Formula & Space group & System & Method & Remark & Result & observed \\
\hline
K2TlReO6 & Fm-3m & - & r²SCAN & - & calculated energy gap 1.83 eV & - \\
F3 Mn1 Na1 & P1 & - & r²SCAN & - & V/N 13.1 Å3/atom & F3 Mn1 Na1 (Pnma): volume = 12.76 Å³/atom (diffraction) \\
BaMg2As2 & I4/mmm & - & r²SCAN+rVV10 & - & V/N 25.5 Å3/atom & - \\
As2 Cd1 In1 K1 & I-4m2 & - & HSEsol & - & E_f -0.38 eV atom⁻¹ & - \\
As1 F6 Na3 & Aem2 & - & r²SCAN & - & V/N 14.2 Å3/atom & - \\
Au1 I1 Rb2 & P4/mmm & - & r²SCAN & - & E_f -0.98 eV atom⁻¹ & - \\
MgMnSi & P4/nmm & - & r²SCAN & - & net magnetic moment μ 0.00 μB/atom & - \\
Mg3 Se2 Te1 & Imm2 & ion: Mg, by: vacancy, directions: 1 & a learned potential (on structures that it relaxed and DFT didn't) & - & E_m(V_Mg) along the lowest-barrier path (MLIP) 0.71 eV & - \\
Li4TeO5 & I4/m & - & r²SCANh & - & V/N 9.1 Å3/atom & Li4TeO5 (P-1): volume = 9.12 Å³/atom (diffraction) \\
La3 Mg2 Nb1 O9 & P-3m1 & - & r²SCAN & - & V/N 12.5 Å3/atom & - \\
Ba1 Bi2 Li4 & R-3m & - & HSEsol & - & net magnetic moment μ 0.00 μB/atom & - \\
tetragonal BaO2 & I4/mmm & - & HSE & - & calculated energy gap 3.82 eV & - \\
LuMnCo4 & Cmmm & - & r²SCAN & - & calculated energy gap 0.00 eV & - \\
tetragonal Rb2KInF6 & - & - & r²SCAN & - & net magnetic moment μ 0.00 μB/atom & - \\
AlCrO4H2 & P-3m1 & - & r²SCAN & - & net magnetic moment μ 0.00 μB/atom & - \\
Fe5 O9 Tl2 & P-3m1 & - & r²SCAN & - & V/N 13.5 Å3/atom & - \\
Ag2 Cu1 F6 & P2_1/c & - & r²SCAN & - & largest atom-resolved magnetic moment 1.02 Bohr magnetons; saturation magnetic polarisation J_s 0.10 T; magnitude of the spin polarisation of the Fermi-level density of states 100 %; energy advantage of parallel spin alignment over the best alternative arrangement 5 meV per magnetic atom & - \\
brannerite-type MgV2O6 & C2/m & - & r²SCAN & - & V/N 11.2 Å3/atom & volume = 11.28 Å³/atom (diffraction) \\
Co1 F6 Mg2 & P4_2/mnm & element: Co & PBEsol+U+V (U and V by linear response) & - & maximum atomic moment m_max within PBEsol+U+V 2.62 Bohr magnetons & - \\
SrPbCu4O4 & C2 & no spin & r²SCAN & - & calculated energy gap 1.78 eV & - \\
Br1 C1 N1 & Pmmn & - & r²SCAN+D4 & - & V/N 22.1 Å3/atom & - \\
Li1 Ni1 O2 & C2/m & - & r²SCAN+rVV10 & the magnetic order is undecided & largest atom-resolved magnetic moment 0.83 Bohr magnetons; saturation magnetic polarisation J_s 0.36 T; magnitude of the spin polarisation of the Fermi-level density of states 100 %; energy advantage of parallel spin alignment over the best alternative arrangement 1 meV per magnetic atom & - \\
C1 La1 Si2 V2 & P4/mmm & - & r²SCAN & - & bulk modulus K 143 GPa & - \\
Mg4 Mo3 O13 & I-42m & - & GGA-PBE & - & ρ 3.02 g/cm^3; energy above the convex hull of competing phases 93 meV/atom; energy of cohesion 5.55 eV atom⁻¹ & - \\